Computed values

Calculations on tricarbonyl(trimethylenemethane)ruthenium adsorbed on a full inhibitor layer of 2,2,6,6-tetramethyl-3,5-heptanedione (enol) (bound by Hthd + OH* → C11H19O2* + H2O; 1.4 per nm²) on amorphous SiO2 with 4.1×10¹⁴ OH/cm² (in-plane cell area 1.45 nm², pressure of the gas 10 Pa) with transition-state theory on rev-vdW-DF2//r²SCAN+rVV10 (remark: not checked against measurements; one patch of a glass that a learned potential made; the reference layer relaxed to a lower form; the slab has a lower form; with estimated vibrations) yield a log10 of the equilibrium fractional coverage by the intact molecule, ignoring reactions (250 °C) of -9.7. With r2SCAN, we obtain for an O atom (bonded to 3 In and 1 Ga; 2.75 Å from the defect) at an O vacancy holding one H (charge +1; as H on metal; the missing O was bonded to 2 In, 1 Ga and 1 Zn; nearest metals Ga at 1.8 Å, In at 2.2 Å, In at 2.6 Å, Zn at 3.6 Å and Zn at 3.7 Å) in underdense amorphous InGaZnO4 of density 5.53 g/cm³ (remark: such values missed their lab check; a learned potential made the glass; includes a lasting rearrangement of the glass) a quadrupole coupling C_Q of ¹⁷O of -2.58 MHz and a field-gradient asymmetry η of 0.29. Calculations on ZrN in #225 (under (001)[110] shear, all other stress components relaxed) with r2SCAN (remark: not checked against measurements) yield an engineering shear strain at the peak stress of 28 %. With r²SCAN+rVV10, we obtain for Gd-doped layered hexagonal Al0.67Sc0.33N (12.5% of cation sites, layers held flat) (zero stress, one Al26Sc16Gd6N48 special quasirandom structure (SQS)) an effective coordination number of Al of 4.2, a mean bond length of Al of 1.980 Å, an effective coordination number of Sc of 4.8, a mean bond length of Sc of 2.134 Å, an effective coordination number of Gd of 4.9 and a mean bond length of Gd of 2.274 Å. Calculations on gaseous Si(vinyl) (name: vinylsilicon) with ωB97M-V//ωB97X-D3(BJ) yield a ground-state spin multiplicity of 2. Calculations on lone ruthenium adatom on suspended monolayer graphene with a subnanometre one-ring pore (six C atoms removed) whose 6 edge atoms are each capped by one hydrogen atom with rev-vdW-DF2 on r²SCAN+rVV10 geometries (remark: the same calculation in r2SCAN+rVV10 missed its lab check; a lower state that displaces an atom of the sheet isn't counted; a site away from the opening is lower) yield a binding energy (at its deepest site, against the free atom, positive if bound) of 2.13 eV and an energy relative to an adatom on the pristine sheet (at its deepest site) of -0.30 eV. With ωB97M(2)//PBE0-D3(BJ), we obtain for the gas-phase reaction Zr(OiPr)4 + H2O → Zr(OH)(OiPr)3 + iPrOH (remark: not checked against measurements; a structure keeps a stray imaginary mode) a reaction enthalpy at 298 K of 14.1 kJ/mol. Calculations on an isolated neutral Sc–Sb atom pair (for the lowest state found, signed by the polarity of the antimony end) with scalar-relativistic r²SCAN yield a dipole moment (0.25 Å apart) of 0.51 D, a dipole moment (0.3 Å apart) of 2.20 D, a dipole moment (0.35 Å apart) of 1.34 D, a dipole moment (0.4 Å apart) of -3.01 D, a dipole moment (0.45 Å apart) of -3.52 D and a dipole moment (0.5 Å apart) of -5.11 D. With RPBE, we obtain for LuNiC2 in #38 (remark: the lattice has imaginary phonons at 295 K in one or more functionals) a lattice constant a of 3.5184 Å, a lattice constant b of 4.5185 Å and a lattice constant c of 6.0037 Å. In the lab, LuNiC2 (Amm2) shows a = 3.451, b = 4.479, c = 5.986 Å (single crystal, 298 K, single-crystal XRD, on the paper's own axes). With one-shot HSE06 on r²SCAN+rVV10 orbitals and geometries, we obtain for a free-standing (111) film of 2 cation layers cut from non-polar orthorhombic (Pbcn) ZrO2 (indexed on a 5.0 × 5.6 × 5.2 Å cell, bare) (remark: this method missed its lab check; the Pbcn crystal isn't quite a minimum; it may have no barrier to the lower form; only metastable; the k-mesh can miss a band edge) an ionisation energy (from the bulk band edge, mean of both faces) of 7.98 eV. With HSE06-D3(BJ)//r²SCAN+rVV10, we obtain for the reaction Ga(NMe2)3* → Ga vacancy + Ga(NMe2)3(g) at a top Ga atom (originally bonded to 5 F) on GaF3(01-12) at its fivefold site (2.01 nm² surface cell) (remark: not checked against measurements; a state may be metastable) a desorption energy of the etch product of 4.58 eV. Calculations on Cu on Ga's site in β-Ga2O3 in C2/m (octahedral Ga site, neutral, 2 unpaired electrons) with PBEsol yield a distance from Cu to O (the nearest O) of 1.95 Å, a stretching force constant between Cu and O (the nearest O) of 6.0 eV/Å², a distance from Cu to O (the 2nd to 3rd nearest O) of 1.99 Å, a stretching force constant between Cu and O (the 2nd to 3rd nearest O) of 4.5 eV/Å², a distance from Cu to O (the 4th nearest O) of 2.00 Å and a stretching force constant between Cu and O (the 4th nearest O) of 4.1 eV/Å².